Simulation summary

Fe₃As₂O₈ [P1̄, No. 2], biaxial ε∥ = -2%, (001) plane
functional: r2SCAN
max. atomic spin moment ms: 3.469 Bohr magnetons
E(ε) − E(0): 5.559 meV atom⁻¹
mean biaxial stress (tension positive): -3.406 GPa

lead molybdenum fluoride (PbMoF₆) [P312, No. 149], [0001] axis strained uniaxially by -3%
functional: PBEsol
max. atomic spin moment ms: 1.649 Bohr magnetons
E(ε) − E(0): 1.001 meV atom⁻¹
σ (uniaxial, tension positive): -0.752 GPa

CoSi₄O₁₀ [P4/ncc, No. 130]
functional: DD-r2SCANH
max. atomic spin moment ms: 2.404 Bohr magnetons

iron thallium telluride (Fe₂TlTe₃) [Cmcm, No. 63], ↑↑↓↓ spin order
functional: HSE06
max. atomic spin moment ms: 2.958 Bohr magnetons

cadmium molybdenum fluoride (CdMoF₆) [R3̄, No. 148]
functional: HSE06
max. atomic spin moment ms: 1.291 Bohr magnetons

Ag2MnSeO6 [R3], spins up-up-down
functional: BLYP
max. atomic spin moment ms: 2.451 Bohr magnetons
ΔE vs. the calculation with initially parallel spins: -1.335 meV per Mn atom

TiMnRuAl [F-43m], spins tetrahedral
functional: PBEsol
max. atomic spin moment ms: 1.808 Bohr magnetons
ΔE vs. the calculation with initially parallel spins: 61.48 meV per Mn atom

manganese gallium sulfide (Mn₂Ga₂S₅) [P6₃/mmc, No. 194], in the Co₂Ga₂S₅ lattice
functional: HSE06
max. atomic spin moment ms: 4.449 Bohr magnetons

MnMg₄STe₄ [I4̄, No. 82]
functional: AM05
max. atomic spin moment ms: 4.228 Bohr magnetons

BaFeS2O8 [P-3m1], -0.75% uniaxial strain along [0001]
functional: r2SCAN+rVV10
max. atomic spin moment ms: 3.607 Bohr magnetons

CoAl2SeO8 [Cmmm]
functional: HSEsol
max. atomic spin moment ms: 0.831 Bohr magnetons

CuSiO₃ (copper metasilicate) [Pmma, No. 51], biaxial ε∥ = -0.8%, (001) plane
functional: rev-vdW-DF2
remark: not the ground state
max. atomic spin moment ms: 0.633 Bohr magnetons
E(ε) − E(0): 0.875 meV atom⁻¹
mean biaxial stress (tension positive): -1.375 GPa

FeI₃ (iron(III) iodide) [R3̄, No. 148]
functional: vdW-DF-cx
max. atomic spin moment ms: 3.449 Bohr magnetons

VTe (vanadium monotelluride) [Cmcm, No. 63], [100] axis strained uniaxially by +1.2%
functional: PBEsol
remark: doubtful: the result may have an error that comes from the set-up or the analysis
max. atomic spin moment ms: 1.855 Bohr magnetons

iron nickel manganese oxide (FeNiMn₂O₆) [R3, No. 146], in the FeNiTi₂O₆ lattice
functional: SCAN
max. atomic spin moment ms: 3.868 Bohr magnetons

Ag2MnI6 [Fm-3m]
functional: HSEsol
max. atomic spin moment ms: 3.997 Bohr magnetons

gadolinium molybdenum oxide (Gd₂MoO₆) [I4̄2m, No. 121]
functional: MVS
max. atomic spin moment ms: 6.754 Bohr magnetons

cesium chromium telluride (CsCrTe₂) [R3m, No. 160], at 2 gigapascals
functional: SCAN
max. atomic spin moment ms: 3.015 Bohr magnetons

cesium thulium sulfide (CsTmS₂) [R3̄m, No. 166]
functional: r2SCANh
max. atomic spin moment ms: 1.922 Bohr magnetons

CdFeC2O6 [R-3], spins alternating (10-11) planes
functional: HSE06
max. atomic spin moment ms: 3.601 Bohr magnetons

cobalt indium titanium oxide (CoIn₂TiO₆) [R3, No. 146], biaxial ε∥ = +2.25%, (0001) plane
functional: PBEsol
max. atomic spin moment ms: 2.527 Bohr magnetons
E(ε) − E(0): 10.97 meV atom⁻¹
mean biaxial stress (tension positive): 7.071 GPa

ε-triiron nitride, ferromagnetic alignment
functional: AM05
max. atomic spin moment ms: 1.917 Bohr magnetons
measured: Fe3N (P6322): ordered moment 2 μB (powder, for Fe, SQUID magnetometry)

RbMgCrF6 [P312]
functional: SCAN0
max. atomic spin moment ms: 2.869 Bohr magnetons

lithium manganese chloride (Li₂MnCl₄) [I4̄, No. 82], 120° spiral magnetic order
functional: PBEsol+U
max. atomic spin moment ms: 4.572 Bohr magnetons
ΔE vs. the calculation with initially parallel spins: -0.731 meV per Mn atom